First-principles data

With r2SCAN, we obtain for OsGa<sub>2</sub> (Fddd, orthorhombic) a V/N of 14.1 A^3/atom.
Calculations on Cu2Cd2Zn2GeS7 (Imm2) with r2SCAN yield a V/N of 20.5 A^3/atom.
With r2SCAN, we obtain for Zr<sub>2</sub>InB<sub>3</sub> (P-3m1, trigonal) a V/N of 13.5 A^3/atom.
With r2SCAN, we obtain for ScTiCN (R3m, rhombohedral) a V/N of 10.8 A^3/atom.
With r2SCAN, we obtain for LiCa<sub>2</sub>IO<sub>6</sub> (R-3, rhombohedral) a V/N of 11.6 A^3/atom.
With HSE06, we obtain for Al2Te3 (P31) a V/N of 32.4 A^3/atom.
With r²SCAN+rVV10, we obtain for Ba<sub>3</sub>BiI<sub>3</sub> (I4<sub>1</sub>32, cubic) a V/N of 49.6 A^3/atom.
Calculations on Li<sub>3</sub>Ca<sub>3</sub>Y<sub>3</sub>Mg<sub>17</sub>Zn<sub>3</sub> (R3m, rhombohedral) (spin-unpolarized) with r2SCAN yield a V/N of 23.6 A^3/atom.
With r²SCAN+rVV10, we obtain for MgHfTe3 (R-3) a V/N of 29.7 A^3/atom.
With r²SCAN+rVV10, we obtain for Ni<sub>12</sub>Ge<sub>3</sub>Se<sub>2</sub> (I-4m2, tetragonal) a V/N of 12.2 A^3/atom.
With r2SCAN, we obtain for NaAg3Ru4O12 (R-3m) a V/N of 12.9 A^3/atom.
Calculations on Li<sub>5</sub>Zr<sub>6</sub>PtCu<sub>24</sub> (P-4m2, tetragonal) with PBEsol yield a V/N of 13.5 A^3/atom.
Calculations on RbHf3TiN5 (R3m) with r2SCAN yield a V/N of 12.8 A^3/atom.
When Bi(TeO3)I (P4/nmm) is measured, the volume is 19.68 Å³/atom (293 K, diffraction). Calculations on Bi(TeO<sub>3</sub>)I (P2<sub>1</sub>/c, monoclinic) with HSE06 yield a V/N of 22.5 A^3/atom.
Calculations on BiHf<sub>7</sub>Zr<sub>8</sub>O<sub>32</sub> (Cmm2, orthorhombic) (spin-unpolarized) with r2SCAN yield a V/N of 11.4 A^3/atom.
Calculations on Rh2PtSnBi2 (P63/mmc) with r²SCAN+rVV10 yield a V/N of 20.6 A^3/atom.